First-principles data

GW (G₀W₀@PBE) run on α-LiGaO2 finished: calculated smallest direct gap = 6.331 eV [expt.: LiGaO2 (orthorhombic, Pna21): band gap 5.6 eV]
PBE+D3 run on ordered ZnSe0.5Te0.5 (R3m, no. 160) finished: calculated smallest direct gap = 0.544 eV [expt.: ZnSe0.5Te0.5 (alloy, F-43m): band gap 2.3 eV]
vdW-DF-cx run on CaSc2Si2O8 (P-3c1) finished: mean electron effective mass = 0.52 electron masses
PBEsol run on cobalt nickel silicide (CoNi2Si6) (I4/mmm, no. 139), under 4.5 GPa finished: lattice constant a = 3.754 Å, lattice constant c = 15.87 Å, density = 5.122 g/cm³, mean distance to the nearest neighbour = 2.284 Å
LDA run on KMgSb (P4/nmm), -3% biaxial strain in the (001) plane, other dimensions held finished: calculated smallest direct gap = 1.430 eV
PBEsol run on normal spinel Mg2SnO4 (Fd-3m, no. 227) (remark: without LO-TO splitting) finished: highest zone-center phonon frequency = 700 cm⁻¹
PBEsol run on tantalum vanadium oxide (Ta3VO10) (Amm2, no. 38) finished: formation energy = -2.67 eV per atom
LDA run on niobium selenide (Nb5Se4) (I4/m, no. 87) finished: calculated band gap = 0.00 eV [expt.: band gap 0 eV (a metal, no gap)]
PBE run on zinc tungsten oxide (ZnWO4) (F-43m, no. 216) finished: calculated smallest direct gap = 4.966 eV
PET-OMAD-S (machine-learned potential) run on cesium gallium niobium bromide (Cs4GaNbBr12) (R-3m, no. 166), uniaxial [1-100] strain of +1% finished: volume = 34.1 Å³ per atom
PBE run on ordered Sc0.25In0.25Al0.5N (Pm, no. 6), (100) biaxial strain, ε∥ = +1.5%, ε⊥ = 0 finished: calculated smallest direct gap = 2.179 eV
revPBE+D3(BJ) run on ordered LiCl0.5Br0.5 (P3m1, no. 156), (0001) biaxial strain, ε∥ = +2%, ε⊥ = 0 (remark: without LO-TO splitting) finished: highest zone-center phonon frequency = 369 cm⁻¹
r²SCAN run on scandium gallium aluminum nitride (Sc3Ga2AlN6) (Cm, no. 8), under 4 GPa finished: hole mass (harmonic mean over directions) = 0.615 m_e
PBEsol run on GaS, sheet finished: calculated smallest direct gap = 2.440 eV
r²SCAN run on Zr3VC2N2 (R3m, no. 160) finished: density = 6.710 g/cm³, mean distance to the nearest neighbour = 2.231 Å, lattice constant a = 3.230 Å, lattice constant c = 30.96 Å, mean distance from the Zr site to its 6 nearest neighbours = 2.299 Å
r²SCAN run on hafnium niobium vanadium oxide (HfNbV2O8) (P2, no. 3), nonmagnetic calculation (remark: doubtful) finished: density of states within about 0.4 eV of the Fermi level = 0.759 states/eV per atom
PBEsol run on ordered TiSi0.5Ge0.5 (Pmmm, no. 47), (001) in-plane biaxial strain of -1.5% finished: density of states within about 0.2 eV of the Fermi level = 0.598 states/eV per atom, energy relative to the unstrained cell = 5.436 meV/atom, mean in-plane stress, positive in tension = -3.894 GPa
MACE-MPA-0 (machine-learned potential) run on CdSiCTe (P3m1) finished: volume = 22.3 Å³ per atom
PBE run on cesium titanium bromide (CsTiBr3) (P63/mmc, no. 194) finished: density of states within about 0.2 eV of the Fermi level = 0.551 states/eV per atom, spin polarisation near the Fermi level = 86.82 %, largest spin moment on one atom = 0.890 μB
vdW-DF-cx run on TaNbN2 (P-6m2), +1.8% shear strain between [1-100] and [0001] finished: density of states within about 0.2 eV of the Fermi level = 0.193 states/eV per atom, mean Fermi velocity = 4.393 10⁵ m/s, energy relative to the unstrained cell = 2.316 meV/atom, shear stress = 3.916 GPa
r²SCAN run on CaSO4 (F-43m, no. 216), uniaxial [111] strain of +2% finished: mean electronic relative permittivity = 1.776, long-wavelength refractive index (mean over directions) = 1.333, birefringence (extraordinary less ordinary index) = 0.003 [expt.: unstrained CaSO4 (Cmcm): refractive index 1.57 (anhydrous); unstrained CaSO4 (anhydrite, Cmcm): electronic permittivity 2.5 (polycrystal, at optical frequencies), size of the birefringence 0.044 (single crystal, average value for the natural mineral)]
r²SCAN run on hexagonal WO3 (P6/mmm) finished: shear modulus (Hill average) = 120.9 GPa, Young's modulus (Hill average) = 300.2 GPa, elastic constant C11 = 401.9 GPa, elastic constant C12 = 97.88 GPa, elastic constant C13 = 36.68 GPa
PBE run on Ga5PAs4 (I-4) finished: mean electron effective mass = 0.03 electron masses
PBEsol run on Ge7S2Se5 (C2/m, no. 12) finished: volume = 20.7 Å³ per atom
PBEsol run on palladium nickel germanide (PdNiGe2) (Pmn21, no. 31) (remark: without LO-TO splitting) finished: highest zone-center phonon frequency = 269 cm⁻¹
rVV10 run on α-quartz SiO2 finished: volume = 12.6 Å³ per atom [expt.: volume 13.03 Å³/atom (diffraction)]
LDA run on NiAg3Al3 intermetallic (Cm, no. 8) finished: density of states within about 0.2 eV of the Fermi level = 0.238 states/eV per atom
PBE run on ordered In1.25Ga0.75O3 (P1, no. 1), (001) in-plane biaxial strain of -1% finished: mean electron effective mass = 0.15 electron masses
PBE run on niccolite (NiAs) finished: density = 7.632 g/cm³, mean distance to the nearest neighbour = 2.455 Å, lattice constant a = 3.647 Å, lattice constant c = 5.047 Å, mean distance from the Ni site to its 8 nearest neighbours = 2.472 Å [expt.: density 7.8 g/cm³ (niccolite), a = 3.619, c = 5.049 Å (NiAs type)]
PBE run on ruthenium nickel silicide (RuNiSi4) (P4/mmm, no. 123) finished: volume = 14.3 Å³ per atom
PBE run on rubidium copper titanium nitride (RbCuTiN2) (P-4m2, no. 115) finished: volume = 17.1 Å³ per atom
rev-vdW-DF2 run on HfSSe (P3m1, no. 156), (0001) in-plane biaxial strain of -1.5% finished: volume = 23.0 Å³ per atom